compound; symmetry; case; theory; remark; result; observed
rhombohedral ordered Mg₁.₅Zn₀.₅VO₄; R3̄m; uniaxially strained by +2.4% along [0001], zero transverse strain; HSE06; -; magnetic moment 0.14 μB/atom; -
rhombohedral In₂CO; R3̄m; biaxially strained by +0.8% in the (0001) plane; r2SCAN; -; "density of states within about 0.2 eV of the Fermi energy 0.096 states/eV per atom; elastic strain energy 1.453 meV per atom; mean biaxial stress (tension positive) 2.127 GPa"; -
Mg3Zn3S4Se2; P3m1; -2% uniaxial strain along [1-100]; PBEsol; -; electron band mass 0.18 m0; -
orthorhombic IrRhNiAg; Cmm2; -; PBEsol; -; "density 13.74 g/cm3; nearest-neighbor distance averaged over all atoms 2.520 Å; cell parameter a 2.713 Å; lattice parameter b 4.556 Å; c 9.028 Å; ⟨d⟩ from the Ir site to its 12 NNs 2.733 Å"; -
orthorhombic MnNF; Pmn2₁; under 4 GPa pressure; LDA; -; magnetic moment 0.00 μB/atom; -
orthorhombic MnCu₂; Cmcm; -; MACE-MPA-0 (machine-learned potential); -; heat of formation 0.08 eV per atom; -
cubic Ti₃Sn; Pm3̄m; biaxially strained by +1.2% in the (110) plane; PET-OMat-S (machine-learned potential); -; "elastic strain energy 2.260 meV per atom; mean biaxial stress (tension positive) 1.752 GPa"; -
tetragonal U₃Si; I4/mmm; C2/m symmetry prior to optimization; r2SCAN; -; average volume per atom 18.9 Å³/atom; U3Si (Pm-3m): volume 20.52 Å³/atom (diffraction)
SbGaCl6; R-3; -; HSE06; -; calculated minimum direct band gap 3.199 eV; -
wurtzite InSb; -; +1.2% uniaxial deformation along [0001]; r2SCAN; -; average volume per atom 35.5 Å³/atom; unstrained InSb (F-43m): volume 33.98 Å³/atom (diffraction)
CO2; P42/mnm; -; rev-vdW-DF2; -; average volume per atom 14.0 Å³/atom; CO2 (Pa-3): volume 14.82 Å³/atom (150 K, diffraction)
orthorhombic TaIr₂Co; Amm2; at the lattice parameters of MoIr₂Co; PBEsol; -; "density of states within about 0.2 eV of the Fermi energy 0.554 states/eV per atom; shear modulus (VRH average) 193.9 GPa; Hill-averaged Young's modulus 496.7 GPa; Hill-averaged Poisson ratio 0.281; vL (polycrystal) 5.723 km/s; S-wave velocity of the polycrystalline material 3.159 km/s"; -
cubic Hf₂Rh₆C; Fm3̄m; -; PET-OMat-S (machine-learned potential); -; bulk modulus K 226 GPa; -
hexagonal ScAgGa; P6̄2m; -; SCAN; -; calculated band gap Eg 0.00 eV; -
WSnTe4; Cm; -; SevenNet-0 (machine-learned potential); doubtful: it includes the strain energy of another functional's geometry; heat of formation -0.04 eV per atom; -
orthorhombic MgCdHgS₃; C222; -; PBEsol; -; "reciprocal of the direction-averaged inverse hole effective mass 0.363 m0; energy per atom referenced to the Imm2 atomic arrangement 0.704 meV per atom"; -